Simulation summary

Experiment gives CHN5O3 (Cc) a volume of 11.22 Å³/atom (173 K, diffraction). LDA predicts that monoclinic CHN5O3 (Cc, No. 9) has a volume of 10.2 A^3/atom.

In experiments on C3H3BrO2 (Cmc21) at ambient pressure, the volume is 12.60 Å³/atom (291 K, diffraction). PBEsol+D4 gives orthorhombic C3H3BrO2 (Cmc21, No. 36) (at 1 GPa) a volume of 10.8 A^3/atom.

SevenNet-l3i5+D3(BJ) (machine-learned potential) predicts that monoclinic ScO2 (C2/m, No. 12) (+2.4% biaxial strain in the (001) plane) has a volume of 10.9 A^3/atom.

When SiC (R3m) is measured, the volume is 10.37 Å³/atom (24-layer polytype, diffraction). PET-OMat-S (machine-learned potential) predicts that 24R-SiC has a volume of 10.5 A^3/atom.

PBEsol predicts that TaNbRu2Cu4 (Pmm2) (-1% uniaxial strain along [001]) has a volume of 13.4 A^3/atom.

PBEsol gives tetragonal Na3GaI4 (I4/mmm, No. 139) (-3% uniaxial strain along [110]) a volume of 32.7 A^3/atom.

PET-OMat-S (machine-learned potential) predicts that Mn2MoN (R-3m) (remark: not the ground state) has a volume of 11.3 A^3/atom.

mBEEF gives hexagonal Hf2InO (P63/mmc, No. 194) a volume of 16.3 A^3/atom.